Calculated properties

With DFT-PBEsol, we obtain for In2GaAlSe6 (P-6m2) a volume of 24.3 Å³ per atom.
With PET-OMat-S (machine-learned potential), we obtain for ZrHf7Si8 (Cmmm) a volume of 17.8 Å³ per atom.
With DFT-PBEsol, we obtain for ScInN2 (R-3m) (-0.75% uniaxial strain along [0001]) a volume of 11.8 Å³ per atom.
Calculations on ScGaAl2O6 (R3) with MACE-MPA-0 (machine-learned potential) yield a volume of 9.8 Å³ per atom.
Calculations on wurtzite gallium monoarsenide (-1.2% biaxial strain parallel to (0001)) with DFT (LDA) yield a volume of 21.8 Å³ per atom. In experiments on unstrained GaAs (F-43m), the volume is 22.59 Å³/atom (diffraction).
Calculations on T2-phase sodium metaniobate (-1% biaxial strain parallel to (110)) with CHGNet 0.3.0 (machine-learned potential) yield a volume of 12.3 Å³ per atom. As measured, unstrained NaNbO3 (Pbcm) has a volume of 11.92 Å³/atom (diffraction).
Calculations on B2 nickel monoaluminide (Pm-3m) with rSCAN yield a volume of 11.7 Å³ per atom. As measured, it has a volume of 11.96 Å³/atom (diffraction).
Calculations on fcc columbium with GFN1-xTB (tight binding) yield a volume of 19.1 Å³ per atom. Experimentally, Nb (Im-3m) has a volume of 18.56 Å³/atom (diffraction).
Calculations on Al5P2As3 (Imm2) with GFN1-xTB (tight binding) yield a volume of 21.5 Å³ per atom.
With PBE+U, we obtain for Li3VP2O8 (C2/m) a volume of 10.0 Å³ per atom.
With DFT-PBE, we obtain for GaHg (P213) ([001] axis strained uniaxially by -2%) a volume of 23.3 Å³ per atom.
Calculations on HfZrO4 (hafnium zirconate) (P4/mmm) with MACE-MPA-0 (machine-learned potential) yield a volume of 11.2 Å³ per atom.
Calculations on WTaSe3Te (P3m1) ([11-20] axis strained uniaxially by -2.4%) with DFT (LDA) yield a volume of 21.0 Å³ per atom.
Calculations on AgBiNH (R3m) with vdW-DF yield a volume of 18.2 Å³ per atom.
With PET-OMAD-S (machine-learned potential), we obtain for CuCo2AlO4 (C2/m) (-1.5% biaxial strain in the (001) plane) a volume of 9.6 Å³ per atom.
With MS2, we obtain for MgPbN2 (P3m1) (at a pressure of 12 GPa) a volume of 14.0 Å³ per atom.